{"compound": "Ni2AgCuIn2", "space_group": "P3m1", "method": "PBEsol", "E_form [eV/atom]": 0.01}
{"compound": "SrCu₃O₄", "space_group": "Cmmm, no. 65", "system": "uniaxial strain ∥ [010]: -1.5%", "method": "PBEsol+DMFT", "computed band gap Eg [eV]": 0.00}
{"compound": "ordered Sr₀.₅Ca₀.₅PbTe₀.₅Se₁.₅", "space_group": "Pm, no. 6", "method": "LDA", "V/N [Å³ per atom]": 28.9}
{"compound": "LaLuPS", "space_group": "R3m, no. 160", "method": "PBEsol", "E_form [eV/atom]": -1.90}
{"compound": "BaAuAs", "space_group": "P-6m2", "method": "HSE06", "E_form [eV/atom]": -1.03}
{"compound": "CoAuSn₄", "space_group": "P4/mmm, no. 123", "method": "r2SCAN", "density [g/cm^3]": 9.132, "average nearest-neighbor distance [Å]": 2.733, "a-axis length [Å]": 4.479, "c lattice constant [Å]": 6.623, "mean distance d_avg of the 8 nearest atoms from the Co site [Å]": 2.706}
{"compound": "CoNiCuAl2", "space_group": "P3m1", "method": "HISS", "remark": "without LO-TO splitting", "maximum zone-center phonon frequency (no LO-TO splitting) [cm^-1]": 396}
{"compound": "RbAlSi", "space_group": "P6₃/mmc, no. 194", "system": "keeping the KAlSi lattice", "method": "HSE06", "computed band gap Eg [eV]": 0.79}
{"compound": "SnCGeSi₅", "space_group": "Pmm2, no. 25", "system": "shear strain of +2.25% between the [001] and [010] directions", "method": "HSE06", "computed band gap Eg [eV]": 0.00}
{"compound": "Sr₂CdAu", "space_group": "Amm2, no. 38", "method": "r2SCAN+SOC", "E_form [eV/atom]": -0.56}
{"compound": "Sr₂TaNbO₇", "space_group": "Cm, no. 8", "system": "biaxially strained by -4.5% in the (001) plane, cell otherwise fixed", "method": "r2SCAN", "εs": 8.9}
{"compound": "Sr₂Rh₃Al", "space_group": "R3̄m, no. 166", "system": "keeping the Ca₂Rh₃Al lattice", "method": "PBEsol", "ρλ along the c-axis [10⁻¹⁶ Ω m²]": 17.04}
{"compound": "ScRh₃B₂", "space_group": "P6/mmm, no. 191", "system": "keeping the YRh₃B₂ lattice", "method": "SOGGA", "mean density of states in a window of roughly ±0.2 eV centred on EF [states/eV per atom]": 0.406}
{"compound": "ordered GeSe₀.₅Te₀.₅", "space_group": "R3m, no. 160", "system": "+2% biaxial strain parallel to (0001)", "method": "HSE06", "computed smallest direct gap [eV]": 1.399}
{"compound": "NbPt₃", "space_group": "P6₃/mmc, no. 194", "system": "keeping the NbIr₃ lattice", "method": "SCAN", "mean density of states in a window of roughly ±0.2 eV centred on EF [states/eV per atom]": 0.595}
{"compound": "AgBr₃", "space_group": "R3̄m, no. 166", "method": "PET-MAD-S 1.6 (machine-learned potential)", "min. optical phonon freq. at Γ (imag. as negative) [cm^-1]": 44.73}
{"compound": "RuNi5Sn2", "space_group": "I4/mmm", "method": "r2SCAN", "mean density of states in a window of roughly ±0.2 eV centred on EF [states/eV per atom]": 0.776, "electron spin polarization in an energy window around EF [%]": -65.26, "largest single-site spin moment (m_max) [μB]": 0.536}
{"compound": "tetragonal diiron boride", "space_group": "I4/mcm, no. 140", "method": "LDA", "mean density of states in a window of roughly ±0.2 eV centred on EF [states/eV per atom]": 0.935, "electron spin polarization in an energy window around EF [%]": -9.16, "largest single-site spin moment (m_max) [μB]": 1.665, "observed": "ordered moment 1.9 μB (tetragonal CuAl2-type, for Fe)"}
{"compound": "Cs₂PtH₄", "space_group": "I4/mmm, no. 139", "method": "PBEsol", "min. optical phonon freq. at Γ (imag. as negative) [cm^-1]": 34.10, "ε∞ (isotropic average)": 3.029, "isotropically averaged refractive index n(λ → ∞)": 1.740, "birefringence (ne − no)": -0.034}
{"compound": "ordered In₀.₂Ga₀.₆Al₀.₂P", "space_group": "R3m, no. 160", "method": "PBEsol", "remark": "doubtful", "εs": 12.6}
{"compound": "TaW₂Mo", "space_group": "Immm, no. 71", "system": "under 8 GPa", "method": "PBEsol", "remark": "without LO-TO splitting", "maximum zone-center phonon frequency (no LO-TO splitting) [cm^-1]": 264}
{"compound": "In₃Ga₃Sb₂As₂P₂", "space_group": "Cm, no. 8", "method": "r2SCAN+D3(BJ)-ATM", "computed band gap Eg [eV]": 0.31}
{"compound": "ordered Mg₀.₇₅Cd₀.₂₅Te", "space_group": "P4̄3m, no. 215", "system": "under 2 GPa", "method": "PBEsol+D3", "computed smallest direct gap [eV]": 1.907, "observed": "Mg0.75Cd0.25Te (alloy, F-43m): band gap 2.8 eV (film)"}
{"compound": "PtAl₇", "space_group": "P2/m, no. 10", "method": "PBEsol", "electron-phonon resistivity at 300 K [μΩ·cm]": 10.7}